Calculated properties

Compound; Space group; System; Theory; Remark; Result; experimental value
zirconium disulphide (ZrS2); #164; -1.5% (0001) biaxial strain; PBE+D3(BJ); -; "energy relative to the unstrained structure 5.241 meV atom⁻¹; average in-plane stress (σxx + σyy)/2 (tensile > 0) -2.549 GPa"; -
SrCaFe2O6; #123; -; TPSS; -; "D(E) averaged from about 0.2 eV below to about 0.2 eV above EF 0.216 states/eV per atom; spin polarisation of the electronic states near the Fermi level -30.38 %; highest spin moment of any atom 2.841 μ_B"; -
Ru4IrCu3Al6; #38; +3% shear deformation between [001] and [010]; PBEsol; -; "D(E) averaged from about 0.4 eV below to about 0.4 eV above EF 0.500 states/eV per atom; energy relative to the unstrained structure 2.083 meV atom⁻¹; shearing stress (τ) 1.685 GPa"; -
CdZnO2; #156; +0.75% (0001) biaxial strain; PBE; -; volume per atom 14.6 Å3/atom; -
hexagonal zinc telluride; #186; -; MACE-MPA-0 (machine-learned potential); -; "isotropic shear modulus μ (Hill approximation) 20.79 GPa; Young's modulus (Voigt–Reuss–Hill average) 54.32 GPa; C11 76.65 GPa; C12 36.85 GPa; C13 26.38 GPa; C33 88.07 GPa"; ZnTe (F-43m): shear modulus 23.4 GPa, Young's modulus 61 GPa (literature aggregate value)
PbSe; Cmcm; -; HSEsol; -; calculated band gap 1.18 eV; PbSe (Fm-3m): band gap 0.28 eV (300 K)
CuAu-ordered AlGaAs2; #115; +3% (110) biaxial strain; r2SCAN; -; "energy relative to the unstrained structure 14.66 meV atom⁻¹; average in-plane stress (σxx + σyy)/2 (tensile > 0) 3.308 GPa"; -
MoO2Se; #123; pressurized to 5 GPa; revTPSS; doubtful; "D(E) averaged from about 0.2 eV below to about 0.2 eV above EF 0.160 states/eV per atom; mean Fermi speed 4.870 10⁵ m/s"; -
HfWAlC; #187; pressurized to 8 GPa; PBEsol; -; volume per atom 13.9 Å3/atom; -
TaAs; P63/mmc; -; r2SCAN; -; "D(E) averaged from about 0.2 eV below to about 0.2 eV above EF 0.326 states/eV per atom; mean Fermi speed 3.767 10⁵ m/s; ΔE (vs. I41md phase) 104.8 meV atom⁻¹"; -
cubic perovskite caesium lead fluoride; -; -0.75% (001) biaxial strain; HSE06@PBE; -; calculated band gap 3.54 eV; -
TiIrCo2; #123; -; r2SCAN; -; formation energy per atom -0.35 eV/atom; -